Calculated properties

| Crystal | Space group | Functional | Mean atomic volume [Å^3/atom] | measured |
|---|---|---|---|---|
| Hf-Rh-Zn compound HfRh₆Zn₅ | Cmmm | r²SCAN | 13.9 | - |
| In₅AsP₄ | P-4m2 | r²SCAN+rVV10 | 26.0 | - |
| barium calcium oxide Ba₃Ca₂O₅ | P3 | r²SCAN | 18.6 | - |
| Ag2IrWO6 | P2/m | r²SCAN | 13.8 | - |
| Au5SbS4 | Cc | r²SCAN+rVV10 | 22.7 | - |
| zirconium titanium tungsten sulfide ZrTiWS₇ | P-1 | r²SCAN+rVV10 | 20.2 | - |
| Co2As2O7 | C2 | r²SCAN+U | 11.9 | Co2As2O7 (P-1): volume 11.81 Å³/atom (295 K, diffraction) |
| Zr6MnRu3Al2O2 | Imm2 | r²SCAN | 15.7 | - |
| LuGa3O6 | Aea2 | r²SCAN | 10.1 | - |
| strontium yttrium zinc oxide SrY₂ZnO₅ | Pna2₁ | r²SCAN | 13.4 | - |
| Sn₂Sb₂O₆(C₂O₄) | C2/m | r²SCAN+U+rVV10 | 14.9 | - |
| CaCu2MnTc4O12 | Immm | r²SCAN+U | 10.7 | - |
| Fe-Co-Ga compound Fe₂Co₅Ga | P4/mmm | r²SCAN | 11.4 | - |
| NiSnSb₂S₆ | P2₁/c | r²SCAN+rVV10 | 20.9 | - |
| Nd-Al-Bi compound NdAlBi₂ | P-1 | r²SCAN+rVV10 | 28.1 | - |
| CrSnS3 | R3c | r²SCAN | 19.9 | - |
| Cr₅C₂Se | P-1 | r²SCAN | 12.3 | - |
| palladium hafnium oxide Pd₂HfO₆ | P-31m | r²SCAN | 11.2 | - |
| BeB₂C₂ | Pm | r²SCANh | 7.9 | - |
| zinc nickel zirconium oxide ZnNi₂ZrO₅ | Pmma | r²SCAN+U | 11.1 | - |
| Zn₂AlO₂(AsO₄) | Cmcm | r²SCAN+rVV10 | 10.4 | - |
| Ge₃SiO₈ | C2/m | r²SCAN | 8.9 | - |
| LiLuHf₃Si₄O₁₆ | P1 | PBE0 | 10.8 | - |
| Y-Mn-Ni compound Y₂MnNi | Pmc2₁ | r²SCAN | 22.2 | - |